DFT results

1. TaWSe₄, two-dimensional structure: DFT (PBEsol) a 3.357 Å, unit cell dimension b 5.813 Å, ⟨dNN⟩ 2.542 Å, thickness between the outermost atoms 3.386 Å
2. RuAl2B6 (R-3m), R-3m order with 42% unlike pairs: DFT (PBE) heat of formation -0.02 eV per atom
3. MgCuSn2H6 (Amm2): rev-vdW-DF2 electronic DOS in a window of about ±0.2 eV centered on the Fermi energy 0.142 states/eV per atom
4. Ni6InAs (P4/mmm), +2.4% biaxial strain in the (100) plane: MACE-MPA-0 (machine-learned potential) cell volume per atom 12.5 Å3/atom
5. tetragonal Ca₂TiZrO₆ (P4/mmm, #123), at p = 8 GPa: rigid-ion Morse (force field) cell volume per atom 12.2 Å3/atom
6. ScAgV2O6 (I-42m): DFT (PBEsol) mass per unit volume 5.709 g/cm3, ⟨dNN⟩ 1.986 Å, a 5.190 Å, unit-cell parameter c 7.575 Å, ⟨d⟩ from the V site to its 6 NNs 1.912 Å
7. monoclinic TiTaVSi₆ (P2, #3): r2SCAN meta-GGA a 4.662 Å, unit cell dimension b 6.479 Å, unit-cell parameter c 4.687 Å, mass per unit volume 6.050 g/cm3, ⟨dNN⟩ 2.515 Å, lattice angle β of the conventional cell 119.7 °
8. trigonal Zn₂SeTe (P3m1, #156): DFT-LDA cell volume per atom 24.6 Å3/atom
9. monoclinic YScTa₂O₈ (P2, #3), +1.5% biaxial strain parallel to (001), zero out-of-plane strain: DFT (PBEsol) ⟨dNN⟩ 1.976 Å, smallest first-neighbour distance of scandium 2.110 Å, maximum first-shell Sc–neighbour separation r_max 2.226 Å
10. 4H-SiC, relaxed from P63mc polymorph 2: DFT (PBEsol) cell volume per atom 10.4 Å3/atom; vs measured: SiC (R3m): volume = 10.34 Å³/atom (diffraction)
11. tetragonal YInN₂ (P4/nmm, #129), +1.6% strain along the [110] axis, no transverse cell relaxation: DFT (PBE) ⟨dNN⟩ 2.307 Å, smallest first-neighbour distance of indium 2.245 Å, maximum first-shell In–neighbour separation r_max 2.474 Å
12. monoclinic Pt₂PdNiSi₄ (Pm, #6): PET-OMat-S (machine-learned potential) cell volume per atom 14.5 Å3/atom
13. trigonal ScInAlN₃ (P3m1, #156), cell parameters taken from ScInGaN₃: GW (G0W0@PBEsol) calculated bandgap 2.88 eV
14. PtCu2Al3 (P4/mmm), +3.38% shear strain between [001] and [100]: r2SCAN meta-GGA electronic DOS in a window of about ±0.2 eV centered on the Fermi energy 0.248 states/eV per atom, strain energy per atom 4.868 meV per atom, stress in shear 3.433 GPa
15. ZrSiCSn, sheet: DFT (PBE) (remark: doubtful) electron work function 4.50 eV
16. monoclinic Ba₂HgZnO₄ (P2, #3), (100) in-plane biaxial strain of +1.5%: DFT-LDA calculated smallest direct gap 1.590 eV
17. tetragonal CsKNO₈I (I4̄m2, #119): DFT (PBE) cell volume per atom 19.5 Å3/atom
18. rhombohedral Mg₂Zn₃O₅ (R3̄m, #166), +1% uniaxial strain parallel to [112̄0]: DFT (PBE) effective mass of electrons 0.25 m0
19. cubic CaCl₂ (Fm3̄m, #225), (001) in-plane biaxial strain of +3%: DFT (PBEsol) cell volume per atom 25.4 Å3/atom; vs measured: unstrained CaCl2 (Pnnm): volume = 28.09 Å³/atom (diffraction)
20. InGaN2 (P3m1): r2SCAN meta-GGA cell volume per atom 13.5 Å3/atom
21. akimotoite (MgSiO₃): rigid-ion Morse (force field) energy per atom referenced to the C2/m structure -100.9 meV per atom
22. Nb2CN (Pm), -1% biaxial strain in the (100) plane: r2SCAN meta-GGA (remark: doubtful: the k-mesh, or the interpolation on it, may be too coarse) smallest first-neighbour distance of niobium 2.109 Å
23. cubic perovskite PbZrO₃, starting from the Pm-3m structure: DFT-LDA calculated bandgap 2.18 eV
24. rhombohedral ScGaZnO₄ (R3m, #160), cell parameters taken from InGaZnO₄: DFT (PBE) calculated smallest direct gap 2.168 eV